Calculated properties

[DFT-PBE] silver (Ag), substitutional Au impurity (AuAg), substituted fraction x = 1/27 (remark: doubtful: it includes the strain energy of another functional's geometry): substitution energy = -0.2 eV
[DFT (LDA)] indium monotelluride (InTe) in R3m, two-dimensional (2D) nanosheet, thickness 1 layer: ionization potential = 5.7 eV
[DFT-r2SCAN] MgVF5 in C2/c: mean distance from Mg to its 5 nearest neighbours = 1.970 Å
[rev-vdW-DF2] PdSeS in P21/c: lattice constant a = 5.757 Å, lattice constant b = 7.392 Å, lattice constant c = 5.686 Å
[SevenNet-0+D3(BJ) (machine-learned potential)] ordered InSe0.5S0.5 in P-3m1, two-dimensional (2D) nanosheet, number of layers: 3: cleavage energy = 0.3 J/m2
[DFT-r2SCAN] BaMoS4 in I41/a, (0 0 1) slab, 4.1-Å-thick slab: electron affinity = 4.1 eV
[DFT (LDA)] In2Ga3AlSb6 in P1: calculated gap between filled and empty levels = 0.000 eV
[r2SCAN+rVV10] TaWMo2S8 in P3m1, neutral missing S atom (VS) (site 2 of 8), calculated in a cell of 36 atoms: density of states within about 0.4 eV of the Fermi level = 0.138 states/eV per atom
[r2SCAN+rVV10] SnSb2Te4 in R-3m, sheet, 1 layer: cleavage energy = 0.3 J/m2
[r2SCAN+D3(BJ)] ordered Sn0.25Ge0.25Si0.5O2 in Immm: calculated band gap = 3.2 eV
[rigid-ion Morse (force field)] Ba2SrTi3O9 in P-3m1 (remark: doubtful: the cell and its end members may not have kept one structure): energy of mixing from BaTiO3 and SrTiO3 in the Pm-3m structure = 3.330 meV/atom
[HSE06@PBE] Ga2AlN3 in P3m1: calculated band gap = 3.6 eV [lab value: Ga2AlN3 (alloy, P63mc): band gap 4.09 eV (film, photoluminescence peak)]
[DFT-PBE] VMoH in Cm, (010) surface, 7.9 Å film: density of states within about 0.2 eV of the Fermi level = 0.632 states/eV per atom
[PET-OMat-S+D3(BJ) (machine-learned potential)] Sb2SeTe2 in R3m, two-dimensional (2D) nanosheet, number of layers: 2: cleavage energy = 0.4 J/m2
[vdW-DF-cx] CdZn3O4 in P-4m2, La substituting for Cd, 1 in 4: calculated widest gap near the Fermi level = 0.517 eV, calculated gap between filled and empty levels = 0.000 eV [lab value: CdZn3O4 (alloy, P63mc): band gap 2.46 eV (film, near-band-edge luminescence)]
[SevenNet-l3i5+D3(BJ) (machine-learned potential)] B3N2P in R32, C at the N position (CN) (site 2 of 2), substituted fraction x = 1/12: substitution energy = 2.5 eV
[DFT (LDA)] Sc3CoC4 in Immm: density of states within about 0.2 eV of the Fermi level = 0.398 states/eV per atom
[SevenNet-0+D3(BJ) (machine-learned potential)] ordered SnS0.5Se1.5 in P2/m: bulk modulus = 36 GPa
[PBE+D3(BJ)] ordered GaSe0.75S0.25 in P3m1, Hg at the Ga position (HgGa) (site 1 of 4), substituted fraction x = 1/16 (remark: doubtful): substitution energy = 1.4 eV
[PET-OMat-S (machine-learned potential)] MoSi2C3 in Imm2, (0 1 0) slab, 4.8-Å-thick slab: surface energy = 1.7 J/m2
[PET-OMAD-S (machine-learned potential)] WMoC in P3m1: bulk modulus = 284 GPa
[DFT (LDA)] TaSiC2 in P3m1, (11-20) surface, 6.4 Å film (remark: doubtful: it includes the strain energy of another functional's geometry): surface energy = 2.3 J/m2
[DFT (LDA)] Nb2TaCN2 in I4mm, (1 1 0) slab, 8.8-Å-thick slab: calculated band gap = 0.0 eV
[PET-OMAD-S (machine-learned potential)] W4Mo3 in I4/mmm: shear modulus (Hill average) = 109.3 GPa, Young's modulus (Hill average) = 290.4 GPa, elastic constant C11 = 440.3 GPa, elastic constant C12 = 202.2 GPa, elastic constant C13 = 201.7 GPa, elastic constant C33 = 442.0 GPa